Calculated properties

r²SCAN run on HgZnTe2 (Pmn21), (100) surface, 6.6 Å film finished: calculated band gap = 1.49 eV
SCAN+rVV10 run on ordered Rh2ZnSn0.5Si0.5 (P4/mmm, #123), neutral point defect C(i), supercell size: 32 atoms finished: density of states within about 0.4 eV of the Fermi level = 0.294 states/eV per atom
LAK run on D019 WIr3 (P63/mmc, #194) finished: density of states within about 0.4 eV of the Fermi level = 0.523 states/eV per atom
PET-OMAD-S (machine-learned potential) run on BaZn2AsSb (P4/nmm, #129) finished: bulk modulus = 54 GPa
BEEF-vdW run on L12 Ni3Ge, point defect Mn(Ge), site fraction 1/8 (remark: doubtful: it includes the strain energy of another functional's geometry) finished: substitution energy = 0.85 eV
rMS-RPBEl run on TiRhCu2(100) surface (I4/mmm, #139), d_slab = 5.3 Å finished: density of states within about 0.2 eV of the Fermi level = 0.759 states/eV per atom
PBEsol run on Ti3MoCo2, slab model of the (101) surface, around 9 Å thick, {310} surface in the parent cubic setting, substitutional Ru on the outermost Co sites finished: work function = 4.09 eV
r²SCAN run on La2Cu2O5 (Pbam, #55) finished: volume = 12.4 Å³ per atom [experimental value: volume = 12.53 Å³/atom (diffraction)]
r2SCAN+SOC run on NbRh (P4/mmm, #123), point defect Na(Rh), site fraction 1/16 (remark: doubtful: it includes the strain energy of another functional's geometry) finished: substitution energy = 3.35 eV
r²SCAN run on FrTlCl3 (Fm-3m) finished: mean electron mass = 0.33 electron masses
rev-vdW-DF2 run on CuGeAsTe (R3m, #160), neutral point defect As(i), supercell size: 28 atoms finished: density of states within about 0.4 eV of the Fermi level = 0.385 states/eV per atom
r²SCAN run on Ag2HgGeTe4 (I-4, #82) finished: lattice constant a = 6.416 Å, lattice constant c = 12.55 Å, density = 6.425 g/cm³, mean distance to the nearest neighbour = 2.694 Å, mean distance from Te to its 4 nearest neighbours = 2.760 Å
PBEsol run on SrAu5Zn (I-4m2, #119) finished: lowest optical phonon at the zone centre (negative if imaginary) = 29.39 cm⁻¹
HSE06 run on AlSiCN (P3m1, #156) finished: calculated smallest direct gap = 5.397 eV
PBEsol run on CoPt4Ni3 (C2/m, #12), neutral point defect Ni(Pt) (next to 6 Ni and 6 Pt), 24-atom supercell, referenced to the pure elements finished: defect formation energy = 0.17 eV
r²SCAN run on LiF2H (P63/mmc), neutral H interstitial, 32-atom cell, from the pure elements finished: defect formation energy = 3.09 eV